Simulation summary

DFT (PBE) run on FeB4 in Pnnm, point defect Mn_Fe, substituted fraction x = 1/8 finished: lattice constant a = 4.525 Å, b-axis length = 5.284 Å, unit-cell parameter c = 3.007 Å, mean dopant-site bond length (CN = 12) = 2.139 Å, volume change per atom = 0.168 %
r2SCAN meta-GGA run on ZnIn2S4 in I-4 finished: lattice constant a = 5.497 Å, unit-cell parameter c = 11.20 Å
DFT (PBE) run on TaSi3C4 in P3m1, point defect In_Si (site 2 of 3), substituted fraction x = 1/12 finished: lattice constant a = 3.205 Å, unit-cell parameter c = 10.66 Å, mean dopant-site bond length (CN = 4) = 2.161 Å, volume change per atom = 3.017 %
r2SCAN meta-GGA run on ordered Ge0.25Si0.75 in P3m1, point defect Mg_Si (next to 1 Ge and 3 Si), substituted fraction x = 1/27 finished: lattice constant a = 3.877 Å, unit-cell parameter c = 6.460 Å, mean dopant-site bond length (CN = 4) = 2.577 Å, volume change per atom = 1.419 %
DFT (PBEsol) run on GeSi5 in P2/m, point defect N_Ge, substituted fraction x = 1/4 finished: lattice constant a = 5.397 Å, b-axis length = 3.783 Å, unit-cell parameter c = 11.45 Å, mean dopant-site bond length (CN = 4) = 2.118 Å, volume change per atom = -4.812 %
DFT (PBEsol) run on ordered ZnS0.875Se0.125 in P3m1, point defect Cl_S (site 2 of 7), 14.3% Cl-doped finished: lattice constant a = 3.817 Å, unit-cell parameter c = 25.86 Å, mean dopant-site bond length (CN = 4) = 2.625 Å, volume change per atom = 3.910 %
DFT (PBEsol) run on InGaO3 in R32, W substituting for In, 1 in 8 finished: lattice constant a = 5.294 Å, unit-cell parameter c = 13.90 Å, mean dopant-site bond length (CN = 6) = 2.065 Å, volume change per atom = 0.325 %
r2SCAN meta-GGA run on rutile MnF2 in P42/mnm, Ni substituting for Mn, 1 in 8 finished: lattice constant a = 4.841 Å, unit-cell parameter c = 3.263 Å, mean dopant-site bond length (CN = 6) = 2.025 Å, volume change per atom = -2.117 %
DFT (PBEsol) run on Na3Bi in Fm-3m finished: lattice constant a = 7.590 Å, D_calc = 4.222 g cm⁻³, average nearest-neighbor distance = 3.287 Å, separation of the closest pair of atoms = 3.287 Å [observed: Na3Bi (hexagonal, P63/mmc): density 3.7 g/cm³ (calculated density)]
DFT (PBEsol) run on Al3Ni2 in R-3m, Cu substituting for Ni, 7.14% Cu finished: lattice constant a = 2.750 Å, unit-cell parameter c = 30.70 Å, mean dopant-site bond length (CN = 12) = 2.636 Å, volume change per atom = 0.354 %
DFT (PBE) run on NbSn2 in Fddd finished: lattice constant a = 5.721 Å, b-axis length = 9.909 Å, unit-cell parameter c = 19.32 Å, D_calc = 8.011 g cm⁻³, average nearest-neighbor distance = 2.904 Å, separation of the closest pair of atoms = 2.862 Å [observed: a = 5.648, b = 9.86, c = 19.127 Å (diffraction, on the paper's own axes), density 8.08 g/cm³]
r2SCAN meta-GGA run on tetragonal LaC2 in I4/mmm, point defect B_C, substituted fraction x = 1/16 finished: lattice constant a = 3.962 Å, unit-cell parameter c = 6.617 Å, mean nearest-neighbor distance dNN of the dopant site = 1.400 Å, volume change per atom = 1.386 %